Simulation summary

Within LDA, BaPt3Cu2 (P6/mmm) (uniaxial strain ∥ [0001]: -1.2%) is found to have an electronic density of states near the Fermi level (within about 0.2 eV) of 0.541 states/eV per atom, a ΔE vs. the undeformed cell of 1.741 meV atom⁻¹ and a tension-positive uniaxial stress of -2.293 GPa.
TaRh (Cmmm) was studied in LAK (remark: doubtful: the average over energy may be far from the value at the Fermi level itself, and can even change the other way), where its electronic density of states near the Fermi level (within about 0.2 eV) equals 0.738 states/eV per atom.
Mn4NiAl5 (P4/mmm) was studied in TASK, where its electronic density of states near the Fermi level (within about 0.2 eV) equals 0.511 states/eV per atom, its electron spin polarization in an energy window around EF equals -33.66 % and its maximum local spin moment equals 3.313 μ_B.
SrCaIrRh3 (R3m) ((11-20) in-plane biaxial strain of +3%) was studied in LAK, where its electronic density of states near the Fermi level (within about 0.2 eV) equals 0.974 states/eV per atom.
Ni8Si (I4/mmm) was studied in MN15-L, where its electronic density of states near the Fermi level (within about 0.2 eV) equals 1.037 states/eV per atom, its electron spin polarization in an energy window around EF equals -65.54 % and its maximum local spin moment equals 0.636 μ_B.
Within optB88-vdW, Sr4Hg5La (P4/mmm) is found to have an electronic density of states near the Fermi level (within about 0.2 eV) of 0.709 states/eV per atom.
NbW2S3Te3 (Cm) (under biaxial strain of +2.4% in the (100) plane, other dimensions fixed) was studied in r2SCAN, where its electronic density of states near the Fermi level (within about 0.2 eV) equals 0.334 states/eV per atom.
Within PBEsol, TiV3C3 (R3m) is found to have an electronic density of states near the Fermi level (within about 0.2 eV) of 0.703 states/eV per atom.
WCo (Pmma) was studied in vdW-DF3-opt1, where its electronic density of states near the Fermi level (within about 0.2 eV) equals 0.834 states/eV per atom and its average Fermi velocity equals 4.048 10⁵ m/s.
Within PBEsol+SOC, VTi2 (Fd-3m) is found to have an electronic density of states near the Fermi level (within about 0.2 eV) of 2.142 states/eV per atom, a maximum local spin moment of 0.472 μ_B and a largest orbital moment magnitude on any atom of 0.005 μ_B.
Within PBEsol+SOC, a 2D sheet of plutonium triiodide (remark: doubtful) is found to have an electronic density of states near the Fermi level (within about 0.2 eV) of 1.964 states/eV per atom.
Within mBEEF, BaRhIrSn2 (I-4m2) is found to have an electronic density of states near the Fermi level (within about 0.2 eV) of 0.354 states/eV per atom.
CdZr3O (Cmcm) was studied in HSE06, where its electronic density of states near the Fermi level (within about 0.2 eV) equals 0.419 states/eV per atom.
Within LDA, MnVSe3 (P21/m) is found to have an electronic density of states near the Fermi level (within about 0.2 eV) of 0.719 states/eV per atom and a maximum local spin moment of 3.279 μ_B.
RuNiCo6 (Pmm2) was studied in r2SCAN, where its electronic density of states near the Fermi level (within about 0.2 eV) equals 0.851 states/eV per atom, its electron spin polarization in an energy window around EF equals -49.89 % and its maximum local spin moment equals 1.870 μ_B.
Within TM, CrPt4Ni3 (I4/mmm) is found to have an electronic density of states near the Fermi level (within about 0.2 eV) of 1.135 states/eV per atom, an electron spin polarization in an energy window around EF of -14.44 % and a maximum local spin moment of 2.315 μ_B.
Hf2Se3 (C2/m) (using the Hf2S3 cell parameters) was studied in r2SCAN, where its electronic density of states near the Fermi level (within about 0.2 eV) equals 0.379 states/eV per atom, its Voigt–Reuss–Hill shear modulus equals 63.41 GPa, its Young's modulus (Voigt–Reuss–Hill average) equals 163.2 GPa, its νH equals 0.287, its longitudinal wave velocity of the polycrystalline aggregate equals 4.611 km/s and its vt (polycrystal) equals 2.521 km/s.
Within HSE06, Ba2Ag3Se2Te2 (I4/mmm) is found to have an electronic density of states near the Fermi level (within about 0.2 eV) of 0.099 states/eV per atom.
Within PBEsol, Li3SbSe4 (I4/mmm) is found to have an electronic density of states near the Fermi level (within about 0.2 eV) of 0.680 states/eV per atom.
Within r2SCAN, MnFe2PtNi4 (P4/mmm) is found to have an electronic density of states near the Fermi level (within about 0.2 eV) of 0.599 states/eV per atom, an electron spin polarization in an energy window around EF of -50.76 %, a maximum local spin moment of 3.612 μ_B and a μ_orb of the most magnetic element of 0.011 μ_B.
Measurements on unstrained CoNi3 (alloy, Fm-3m) find an ordered moment of 1.9 μB (for Co, neutron diffuse scattering). Within r²SCAN+rVV10, CoNi3 (I4/mmm) (using the PtNi3 cell parameters) is found to have an electronic density of states near the Fermi level (within about 0.2 eV) of 1.316 states/eV per atom, an electron spin polarization in an energy window around EF of -77.95 % and a maximum local spin moment of 2.165 μ_B.
Ti5W4Ir (P4/mmm) was studied in HSE06, where its electronic density of states near the Fermi level (within about 0.2 eV) equals 0.951 states/eV per atom, its Voigt–Reuss–Hill shear modulus equals 54.07 GPa, its Young's modulus (Voigt–Reuss–Hill average) equals 149.8 GPa, its elastic stiffness c11 equals 280.5 GPa, its elastic stiffness c12 equals 212.4 GPa and its elastic stiffness c13 equals 173.9 GPa.
Within TPSS, HfTiSiGe (P21/m) (+0.8% biaxial strain in the (001) plane) is found to have an electronic density of states near the Fermi level (within about 0.2 eV) of 0.387 states/eV per atom.
Within r2SCAN, TaMoAuAl5 (Pmm2) is found to have an electronic density of states near the Fermi level (within about 0.2 eV) of 0.283 states/eV per atom, a Voigt–Reuss–Hill shear modulus of 95.98 GPa, a Young's modulus (Voigt–Reuss–Hill average) of 238.4 GPa, a νH of 0.242, a longitudinal wave velocity of the polycrystalline aggregate of 5.885 km/s and a vt (polycrystal) of 3.434 km/s.